Sr2HfTiO6 (P4/mmm), +3% biaxial strain in the (001) plane
functional: MACE-MPA-0 (machine-learned potential)
elastic strain energy: 24.41 meV per atom
direction-averaged in-plane stress σ_ip (positive for tension): 9.277 GPa

B2NP (P3m1), -1% uniaxial strain along [1-100]
functional: BLYP
theoretical direct band gap: 1.137 eV

AlCl3, sheet, -1% biaxial strain in its plane
functional: r²SCAN
theoretical band gap: 6.4 eV

HfZr3O8 (Pm)
functional: GGA-PBEsol
remark: doubtful
average electron effective mass: 1.76 mₑ

LaCrGe3 (P6_3/mmc), +3% biaxial strain in the (11-20) plane
functional: DFT-LDA
mean density of states in a window of roughly ±0.2 eV centred on E_F: 0.455 states/eV per atom
DOS spin polarization near E_F: -39.19 %
largest single-site spin moment (m_max): 1.477 Bohr magnetons
experiment: unstrained LaCrGe3 (hexagonal perovskite, P63/mmc): ordered moment 1.4 μB (for Cr, 5 K, neutron powder diffraction)

YScInN3 (C2/m), at 4 GPa
functional: r²SCAN
lattice parameter along the a axis: 10.36 Å
unit-cell parameter b: 4.689 Å
c-axis length: 6.636 Å
mass per unit volume: 6.318 g/cm^3
mean distance to the closest neighbouring atom: 2.280 Å
shortest Sc–neighbor distance in the first coordination shell: 2.234 Å

TcN (P6_3/mmc), +1.2% biaxial strain in the (0001) plane
functional: CHGNet 0.3.0 (machine-learned potential)
volume per atom: 10 Å3/atom

WMoGeSi3 (P4mm), -2% biaxial strain in the (001) plane
functional: r²SCAN
lattice parameter along the a axis: 3.173 Å
c-axis length: 7.974 Å
mass per unit volume: 9.034 g/cm^3
mean distance to the closest neighbouring atom: 2.591 Å
shortest Si–neighbor distance in the first coordination shell: 2.579 Å
longest Si–neighbour distance in the first coordination sphere: 2.792 Å